First-principles data

[DFT-PBEsol] SiTa in P63/mmc: V/N = 15.6 A^3/atom
[DFT-r2SCAN] PbSrTi2O6 in P4/mmm, P = 20 GPa: V/N = 11.1 A^3/atom
[revPBE+D3(BJ)] hcp aluminium, relaxed from hcp: V/N = 15.2 A^3/atom [experiment: Al (Fm-3m): volume = 16.60 Å³/atom (diffraction)]
[SevenNet-l3i5 (machine-learned potential)] In2GaAlO6 in P-6m2, +1.6% uniaxial strain along [0001]: V/N = 11.7 A^3/atom
[r²SCAN+D3(BJ)-ATM] ZrNbCN in P4mm, P4mm-ordered, unlike-pair fraction 33%: V/N = 11.7 A^3/atom
[DFT-r2SCAN] ordered In0.75Al0.25P in Cm, uniaxially strained by -2.4% along [001]: V/N = 24.0 A^3/atom
[MACE-MPA-0 (machine-learned potential)] ferruccite (sodium borofluoride) in Cmcm: V/N = 12.8 A^3/atom [experiment: volume = 12.11 Å³/atom (diffraction)]
[DFT-PBEsol] Pb3STe2 in I4/mmm, I4mm ordered phase: V/N = 31.0 A^3/atom
[DFT-PBEsol] RhPtO4 in Cmmm: V/N = 10.5 A^3/atom
[PET-MAD-S 1.6 (machine-learned potential)] rock-salt RbCl in Fm-3m, -3% biaxial strain in the (001) plane: V/N = 34.2 A^3/atom [experiment: unstrained RbCl (Fm-3m): volume = 35.63 Å³/atom (diffraction)]
[PET-OMat-S (machine-learned potential)] Hf2C in R-3m: V/N = 16.5 A^3/atom
[PBE+D3(BJ)] TeSe5 in P2: V/N = 25.5 A^3/atom